Simulation summary

hcp Zn (P63/mmc), (0001) surface, 7.4 Å film | DFT (PBEsol) | work function Φ 4.40 eV [experimental value: work function 4.26 eV ((0001) face, photoelectric)]
Cu (copper), (111) surface, 16.5 Å thin film | DFT (PBEsol) | work function Φ 4.94 eV [experimental value: work function 4.76 eV ((111) face, photoelectric)]
Co₃Pd₄ (C2/m), (100) surface, 15.7 Å thin film | DFT-LDA | work function Φ 5.13 eV
Nb (niobium metal), slab cut parallel to the (110) plane, thickness ≈ 12 Å, Ta substituted for the outermost Nb | DFT (PBE) | work function Φ 4.73 eV
WGeSi, slab cut parallel to the (001) plane, thickness ≈ 12 Å, indexed as {101} in the underlying tetragonal cell, Ta substituted for the outermost Ge | DFT (PBE) | work function Φ 3.62 eV
ZrRuN2 (R-3m), (11-20) surface, 8.3 Å film | DFT (PBEsol) | work function Φ 3.82 eV
Bi₂Sb₄Te₉, neutral missing Sb atom (site 1 of 4) in a sheet, supercell size: 30 atoms | PBE+D3(BJ) | work function Φ 5.16 eV
TaTiO₄ (Cmmm), (010) surface, 10.2 Å thin film | vdW-DF-C09 | work function Φ 4.32 eV
alpha-scandium, (0001) surface, 10.2 Å thin film | DFT (PBE) | work function Φ 3.52 eV [experimental value: Sc (P63/mmc): work function 3.5 eV]
RuNiSi4 (P4/mmm), (101) surface, 6.4 Å film | DFT (r2SCAN) | work function Φ 5.15 eV
HfZr₂CN₂ (Imm2), (010) surface, 4.6 Å thin film | DFT (PBE) | work function Φ 2.48 eV
MgCu₂SnSe₄ (C2/m), (100) surface, 6.3 Å thin film | DFT (PBEsol) | work function Φ 5.53 eV
AuSn₂ (Fm-3m), (111) surface, 3.9 Å thin film | r2SCAN+SOC | work function Φ 4.33 eV
W₂Cr₅ (C2/m), (110) surface, 12.0 Å thin film | optB88-vdW (remark: doubtful) | work function Φ 4.67 eV
Ag (elemental silver) (R-3m), (11-20) surface, 5.7 Å thin film | DFT-LDA | work function Φ 4.36 eV [experimental value: Ag (phase not stated): work function 4.26 eV (polycrystal, not well substantiated, photoelectric)]
Hf (hafnium metal), slab cut parallel to the (10-10) plane, thickness ≈ 11 Å, Sc substituted for the outermost Hf | DFT (PBE) | work function Φ 3.29 eV
AuCu3-type YIn₃, (111) surface, 8.1 Å thin film | DFT (r2SCAN) | work function Φ 3.94 eV
cubic platinum dibismuthide, (001) surface, 13.4 Å thin film | DFT (PBE) | work function Φ 4.15 eV
IrPtSi₂ (Pmn2₁), (100) surface, 5.3 Å thin film | DFT (PBE) | work function Φ 4.93 eV
MnSiSb2 (P3m1), (11-20) surface, 4.0 Å film | DFT (PBEsol) | work function Φ 4.64 eV
β-iron monoboride, (001) surface, 4.0 Å thin film | DFT (PBEsol) | work function Φ 4.73 eV [experimental value: FeB (Pnma): work function 3.6 eV]
1T-titanium(IV) selenide (P-3m1), free-standing 2D crystal, 3 ML | PBE+rVV10L | work function Φ 5.40 eV
BaFe₂S₄ (I4/m), (100) surface, 7.3 Å thin film | r2SCAN+rVV10 (remark: doubtful) | work function Φ 4.62 eV
HfTi₂N₃ (Immm), (010) surface, 8.7 Å thin film | DFT (PBE) | work function Φ 2.58 eV